| Formula | Space group | Case | Method | Remark | Result | experimental value |
|---|---|---|---|---|---|---|
| Ga2O3 | R-3 | - | DD-r²SCANH | - | calculated electronic band gap 5.94 eV | Ga2O3 (C2/m): optical gap = 4.92 eV (the energy of the lowest exciton, at an unstated temperature, by spectroscopic ellipsometry, on a single crystal) |
| CdB2ZrS3O3 | P1, No. 1 | - | MACE-MPA-0 (machine-learned potential) | - | atomic volume 17.5 A^3/atom | - |
| AlB4N5 | I-4m2, No. 119 | under biaxial strain of -0.75% in the (001) plane | TPSS | - | atomic volume 6.7 A^3/atom | - |
| MgYAl4 | P-3m1 | - | HSE12s | - | average DOS within approximately ±0.4 eV of the Fermi level 0.398 states/eV per atom | - |
| Ti4CSb2P | P-3m1, No. 164 | - | hybrid DFT (HSE06) | - | E_f -0.83 eV/atom | - |
| CN | Pnnm, No. 58 | +1% (010) biaxial strain, out-of-plane dimension fixed | DFT-PBEsol | - | calculated electronic band gap 3.68 eV | - |
| CuAuCo | P3m1, No. 156 | under biaxial strain of +1% in the (11-20) plane | EAM (force field) | - | energy relative to the unstrained structure 1.734 meV per atom; avg. in-plane stress (+ = tension) 2.046 GPa | - |
| PtSrGe3 | I4mm, No. 107 | uniaxial strain ∥ [001]: +1.2% | DFT-PBEsol | - | atomic volume 20.3 A^3/atom | - |
| pseudocubic Si3P4 | P-43m, No. 215 | under biaxial strain of +0.75% in the (110) plane | DFT (r2SCAN) | - | ρ_calc 2.610 g/cc; average nearest-neighbour interatomic distance 2.274 Å; shortest bond length from Si to its first coordination sphere 2.273 Å; distance from silicon to the furthest atom in its first coordination sphere 2.282 Å; out-of-plane strain normal to (110) -0.269 % | - |
| In4GaP2As3 | Imm2, No. 44 | +3% (001) biaxial strain, out-of-plane dimension fixed | SevenNet-l3i5+D3(BJ) (machine-learned potential) | - | energy relative to the unstrained structure 18.40 meV per atom; avg. in-plane stress (+ = tension) 3.459 GPa | - |
| HfTe | P-6m2, No. 187 | at 2 GPa | LAK | - | average DOS within approximately ±0.2 eV of the Fermi level 0.106 states/eV per atom | - |
| Zn2Mg2SeTe3 | P-4m2, No. 115 | under +0.75% shear between [100] and [001] | PET-OMat-S (machine-learned potential) | - | energy relative to the unstrained structure 0.118 meV per atom; shear stress 0.164 GPa | - |
| CuAu3 | Pmm2, No. 25 | - | PET-MAD-S 1.6 (machine-learned potential) | - | atomic volume 16.4 A^3/atom | CuAu3 (Pm-3m): volume = 17.07 Å³/atom (diffraction) |
| CsPS2 | R-3m, No. 166 | - | DD-RSH-CAM | - | calculated direct band gap 2.099 eV | - |
| MgSc2SiO6 | R-3 | - | DFT-PBEsol | without LO-TO splitting | ω_max(Γ) 740 cm⁻¹ | - |
| WMoRuNi | Pmm2 | - | DFT-PBEsol | - | room-temperature resistivity 29.7 μΩ·cm | - |